Ti2W2VN5 (space group I4mm) was studied in DFT-PBEsol, where its volume equals 9.5 Å³/atom.
Experiment gives Ge (Fd-3m) a volume of 22.63 Å³/atom (diffraction). lonsdaleite germanium was studied in AM05, where its volume equals 23.5 Å³/atom.
orthorhombic Ti3VSi2Ge2 (space group No. 47) (P = 12 GPa) was studied in DFT-r2SCAN, where its volume equals 13.7 Å³/atom.
hexagonal MnHg3OF6 (space group No. 186) was studied in PBE+U, where its volume equals 14.7 Å³/atom.
W3MoTeSe7 (space group Pm) (+3% biaxial strain in the (001) plane) was studied in GFN1-xTB (tight binding) (remark: doubtful: it relaxed to a cell whose proportions differ from the given one's by over 8%), where its volume equals 20.0 Å³/atom.
Within DFT (LDA), trigonal Zn3S2Te (space group No. 156) (-2% equibiaxial strain in (0001)) is found to have a volume of 20.7 Å³/atom.
Within DFT-PBEsol, Sn7Si9 (space group R3m) is found to have a volume of 26.0 Å³/atom.
Within DFT-PBE, monoclinic potassium sodium chloride (K4NaCl5) (space group No. 12) is found to have a volume of 30.2 Å³/atom.
monoclinic scandium aluminum nitride (ScAlN2) (space group No. 8) was studied in DFT-PBE, where its volume equals 12.3 Å³/atom.
rhombohedral LaSc2SbO6 (space group No. 155) was studied in DFT-PBE, where its volume equals 13.4 Å³/atom.
trigonal magnesium cadmium zinc selenide (MgCd2ZnSe4) (space group No. 156) was studied in MACE-MPA-0+D3(BJ) (machine-learned potential), where its volume equals 26.6 Å³/atom.
tetragonal lithium silver sulfide (LiAgS) (space group No. 129) was studied in DFT-PBEsol, where its volume equals 15.4 Å³/atom.
trigonal gallium aluminum nitride (GaAl2N3) (space group No. 164) was studied in DFT-PBEsol, where its volume equals 8.7 Å³/atom.
Within DFT-PBEsol, monoclinic platinum palladium selenide (PtPdSe4) (space group No. 14) is found to have a volume of 21.8 Å³/atom.
Within DFT-PBEsol, rhombohedral Al2PAs (space group No. 160) (P = 6 GPa) is found to have a volume of 20.3 Å³/atom.
Within DFT-PBE, Ru2Rh3CoAl6 (space group Pmmm) is found to have a volume of 13.2 Å³/atom.